Calculated properties

According to r2SCAN+rVV10, TlP6Cl in Pc has a V/N of 23.6 Å³ per atom.
When LiCrGe2O6 (P21/c) is measured, the volume is 10.79 Å³/atom (295 K, diffraction). At the r2SCAN meta-GGA level, monoclinic LiCrGe₂O₆ in No. 15 shows a V/N of 10.6 Å³ per atom.
At the r2SCAN meta-GGA level, orthorhombic Li₂PdS₂ in No. 36 shows a V/N of 17.1 Å³ per atom.
According to r2SCAN meta-GGA, Cr2(CN2)3 in R-3c has a V/N of 11.1 Å³ per atom.
According to r2SCAN meta-GGA, tetragonal BaCrCoP₂ in No. 119 has a V/N of 19.3 Å³ per atom.
According to HSE06 hybrid DFT, pyrochlore Lu₂V₂O₇ in No. 227 has a V/N of 11.0 Å³ per atom.
In experiments on Fe2BP3O12 (P63/m), the volume is 11.49 Å³/atom (293 K, diffraction). At the r2SCAN+U level, Fe2BP3O12 in P63/m shows a V/N of 11.6 Å³ per atom.
According to r2SCAN+U, Cs2LiCrF6 in Fm-3m has a V/N of 15.6 Å³ per atom.
In experiments on AgBi2F12 (P-1), the volume is 15.20 Å³/atom (diffraction). At the r2SCAN+rVV10 level, triclinic AgBi₂F₁₂ in No. 2 shows a V/N of 14.2 Å³ per atom.
According to GGA-PBE, trigonal BeB₂H₂ in No. 164 has a V/N of 5.7 Å³ per atom.
At the r2SCAN meta-GGA level, cubic Ag₇GeO₄ in No. 216 shows a V/N of 18.3 Å³ per atom.
According to r2SCAN+rVV10, monoclinic BaRh₄P₄ in No. 12 (spin-restricted) has a V/N of 19.7 Å³ per atom.